Calculated properties

Crystal & Symmetry & Case & Method & Remark & Highest optical phonon frequency at Γ [cm⁻¹] & measured \\
\hline
wurtzite gallium(III) arsenide & - & P = 1 GPa & SevenNet-l3i5 (machine-learned potential) & without LO-TO splitting & 222 & GaAs (P63mc): highest zone-centre phonon 267 cm⁻¹ (nanostructure, Raman scattering at room temperature) \\
ordered MoS$_{0.5}$Se$_{1.5}$ & - & 2D form, uniaxially strained by +4% along a shortest lattice vector, transverse dimensions unchanged & Stillinger-Weber (force field) & without LO-TO splitting & 468 & - \\
fluorite-type cobalt disilicide & - & +2% strain along [111], no Poisson relaxation & GFN1-xTB (tight binding) & without LO-TO splitting & 320 & - \\
Si$_3$C & R3m & -3% strain along [0001], no Poisson relaxation & GFN1-xTB (tight binding) & doubtful: it relaxed to a cell whose proportions differ from the given one's by over 8%; without LO-TO splitting & 686 & - \\
AsTe & Fm-3m & - & PBEsol & without LO-TO splitting & 152 & - \\
stannite copper zinc tin selenide & - & P = 4 GPa & MACE-MPA-0 (machine-learned potential) & without LO-TO splitting & 231 & Cu2ZnSnSe4 (I-4) at ambient pressure: highest zone-centre phonon 236 cm⁻¹ (powder, Raman) \\
ordered CdTe$_{0.75}$Se$_{0.25}$ & P$\bar{4}$3m & (111)-plane biaxial strain: +1.5% & LDA & without LO-TO splitting & 170 & - \\
NbMoN$_2$ & P$\bar{3}$m1 & - & PET-OMAD-S (machine-learned potential) & without LO-TO splitting & 585 & - \\
PdIrGeSi & Pmn2$_1$ & - & PET-OMat-S (machine-learned potential) & without LO-TO splitting & 378 & - \\
ScYN$_2$ & P4/mmm & - & PBE & without LO-TO splitting & 512 & - \\
ordered AlP$_{0.5}$As$_{0.5}$ & P3m1 & - & PBEsol & without LO-TO splitting & 458 & - \\
GaAlSe$_3$ & Pmn2$_1$ & - & PBEsol & without LO-TO splitting & 425 & - \\
KYTi$_2$O$_6$ & Amm2 & - & MACE-MPA-0+D3(BJ) (machine-learned potential) & without LO-TO splitting & 801 & - \\
WS3 & Pm-3m & +2.4% biaxial strain in the (111) plane & PBEsol & without LO-TO splitting & 370 & - \\
trigonal tellurium & P3$_2$21 & +1.6% [1$\bar{1}$00] uniaxial strain & PBEsol & without LO-TO splitting & 127 & unstrained Te (P3221): highest zone-centre phonon 141 cm⁻¹ (Raman at room temperature) \\
magnesium germanium nitride & R$\bar{3}$m & -1.6% [0001] uniaxial strain & PBE & without LO-TO splitting & 662 & - \\